DFT results

Crystal, Space group, System, lab value, Theory, V/N [Å³/atom]
AlTaO4, P-4m2, -, AlTaO4 (C2/m): volume = 11.73 Å³/atom (diffraction), PET-OMat-S+D3(BJ) (machine-learned potential), 9.9
lithium carbide LiC, Fm-3m, -, LiC (Immm): volume = 11.99 Å³/atom (diffraction), r2SCAN+D3(BJ), 9.4
intermetallic VAg3, Pm-3m, -0.5% strain applied along the [111] axis, -, MACE-MPA-0 (machine-learned potential), 17.6
Zn2NCl, P3m1, -, -, DFT (LDA), 15.7
tungsten molybdenum silicide W2MoSi6, C222, (100)-plane biaxial strain: +1.5%, -, DFT-PBEsol, 13.6
TiSi4C5, R3m, -, -, DFT-PBEsol, 10.8
intermetallic RuCoCuAl3, Amm2, -1.2% strain applied along the [100] axis, -, CHGNet 0.3.0 (machine-learned potential), 12.8
BaSrHfTiO6, Pmmm, -2% uniaxial strain along [001], -, MACE-MPA-0+D3(BJ) (machine-learned potential), 13.2